Y5Mg5Fe4Al12Si6 (P4/mmm): theory against experiment

Volume
- expt.: 17.44 Å³/atom (296 K, diffraction)
- calculated, r²SCAN: 17.56 Å³/atom